Simulation summary

Ti2Zr2N3 (C2/m)
functional: MACE-MPA-0 (machine-learned potential)
remark: without LO-TO splitting
maximum zone-center phonon frequency (no LO-TO splitting): 505 cm-1

MgLaAuP2 (P3m1)
functional: GGA-PBEsol
incompressibility: 85 GPa

Ag2Pb2S3 (C2/m)
functional: LC-ωPBE
calculated E_g: 5.27 eV

ordered SnTe0.5S1.5 (R-3m)
functional: r²SCAN
atomic volume: 26.3 Å3/atom

AgIn3 (P4/mmm)
functional: GGA-PBEsol
mean Fermi speed: 10.24 10⁵ m/s
direction-averaged Drude plasma frequency: 8.435 eV
intraband plasma frequency ω_p (E ∥ ab): 9.018 eV
bare c-axis plasma frequency ω_p,c: 7.126 eV
ρ_0λ averaged over transport directions: 9.195 10⁻¹⁶ Ω m²
resistivity–mean free path product in the basal plane: 8.249 10⁻¹⁶ Ω m²

Sn5GeSiC (Pm)
functional: optB86b-vdW
remark: doubtful: it includes the strain energy of another functional's geometry
E_form: 0.38 eV per atom

NiPdZn2As2 (P-4m2)
functional: r²SCAN
remark: doubtful: the cell and its end members may not have kept one structure
formation energy referenced to the F-43m phases of NiZnAs and PdZnAs: -9.507 meV per atom

LaVO4 (I41/a), started as I41/a
functional: LDA
energy relative to the I41/amd phase: 7.98 meV per atom

WRh2Cu (I4/mmm)
functional: MACE-MPA-0 (machine-learned potential)
E_form: -0.15 eV per atom

ordered Cs0.2K0.8H (C2/m), biaxially strained by -1.5% in the (001) plane
functional: GW (G0W0 from PBEsol)
calculated E_g: 4.97 eV

SrAgO2 (Cmmm)
functional: r²SCAN
atomic volume: 15.3 Å3/atom

InSb3STe5 (Cm)
functional: PET-OMAD-S+D3(BJ) (machine-learned potential)
polycrystalline shear modulus in the Voigt-Reuss-Hill approximation: 20.78 GPa
modulus of elasticity (Hill average): 54.62 GPa
Poisson's ratio ν_H in the Hill approximation: 0.314

ordered Sr0.5Ca1.5GeO4 (Pm)
functional: GGA-PBEsol
incompressibility: 132 GPa

IrGe (Pnma)
functional: r²SCAN
D_calc: 14.02 g cm⁻³
average nearest-neighbor distance ⟨d_NN⟩: 2.482 Å
a: 5.571 Å
cell length b: 3.585 Å
c-axis lattice parameter: 6.281 Å
average distance from the Ge site to its 8 nearest neighbors: 2.646 Å
observed: a = 5.605, b = 3.484, c = 6.296 Å (orthorhombic MnP-type, Pnma setting, single crystal X-ray diffraction, on the paper's own axes)

K2NaLiZn2Te4 (C222)
functional: r²SCAN
a: 6.339 Å
cell length b: 15.00 Å
c-axis lattice parameter: 6.335 Å
D_calc: 4.132 g cm⁻³
average nearest-neighbor distance ⟨d_NN⟩: 2.942 Å

LaAgCdSb2 (P3m1), strained +1.5% in shear between [11-20] and [1-100]
functional: rev-vdW-DF2
E(ε) − E(0): 0.552 meV per atom
τ: 0.419 GPa

WTi5 (C2/m)
functional: r²SCAN
electronic DOS in a window of about ±0.2 eV centered on the Fermi energy: 1.230 states/eV per atom

MgBiO3 (R-3)
functional: MACE-MPA-0 (machine-learned potential)
E_form: -1.78 eV per atom

Rb2CdFCl3 (Immm)
functional: GGA-PBEsol
ε_∞ (isotropic average): 2.787
long-wavelength index of refraction (isotropic average): 1.669

VTe2 (R3m)
functional: r2SCAN+D3(BJ)
remark: without LO-TO splitting
maximum zone-center phonon frequency (no LO-TO splitting): 296 cm-1

Pb4CdS4Se (R3m)
functional: r²SCAN
lowest q = 0 optical phonon frequency ν_opt (minus sign if imaginary): 31.60 cm-1

Ba3Eu3Ca2Mg4 (I4/mmm)
functional: MACE-MPA-0 (machine-learned potential)
remark: not the ground state
incompressibility: 16 GPa

Fr2AsOCl4F (I4mm), ε = -2.4% along [001], all other strain components zero
functional: r²SCAN
remark: without LO-TO splitting
maximum zone-center phonon frequency (no LO-TO splitting): 856 cm-1

Ga3AlNAs3 (Pm)
functional: r²SCAN
remark: without LO-TO splitting
maximum zone-center phonon frequency (no LO-TO splitting): 517 cm-1